Calculations on Hf5Sn3 [P63/mcm] with B3LYP yield a ΔH_f of -0.28 eV/atom.
With BEEF-vdW, we obtain for AuI [P42/ncm] (remark: it relaxed far from the starting structure) a ΔH_f of -0.12 eV/atom. As measured, AuI (P42/ncm) has a formation enthalpy of 0 eV/atom (powder, 298.15 K, evaluated thermochemical table).
Calculations on rhombohedral perovskite AlLaO₃ with revTPSS yield a ΔH_f of -3.41 eV/atom. As measured, AlLaO3 (R-3c) has a formation enthalpy of -1801.6 kJ/mol (perovskite, 298 K).
Calculations on CInZr₂ MAX phase [P6₃/mmc] with PBE0 yield a ΔH_f of -0.86 eV/atom.
With r²SCAN+rVV10, we obtain for CeRhIn5 [P4/mmm] a ΔH_f of -0.56 eV/atom.
Calculations on cubic Br₆Cs₂Sn with optB88-vdW yield a ΔH_f of -1.33 eV/atom.
With rVV10, we obtain for lanthanum copper manganese sulfide (La₄Cu₆MnS₁₀) [P-1] a ΔH_f of -1.24 eV/atom.
Calculations on elpasolite BiCl₆Cs₂Na with GGA-PBE yield a ΔH_f of -1.65 eV/atom.
With PBE+D3, we obtain for Cr2O3 [R-3c] a ΔH_f of -1.99 eV/atom. Measurements on it find a formation enthalpy of -1139.7 kJ/mol (298 K).
Calculations on C15 Al₂Y with rVV10 yield a ΔH_f of -0.53 eV/atom. When it is measured, the formation enthalpy is -151 kJ/mol (298 K).
Calculations on C15 HfV₂ [Fd-3m] with MS2 yield a ΔH_f of 0.05 eV/atom.
With GGA-PBE, we obtain for CuFeS2 [I-42d] a ΔH_f of -0.38 eV/atom. As measured, it has a formation enthalpy of -194.9 kJ/mol (chalcopyrite, 298 K).
With PBE0, we obtain for alpha-B₃BiO₆ [C2] a ΔH_f of -2.21 eV/atom.
Calculations on La2MgTiO6 [P21/c] with BEEF-vdW yield a ΔH_f of -3.30 eV/atom.
Calculations on zirconium tin sulfide (ZrSnS₃) [Pnma] with GGA-PBEsol yield a ΔH_f of -1.15 eV/atom.
With RPBE, we obtain for MnP-type GePd a ΔH_f of -0.43 eV/atom.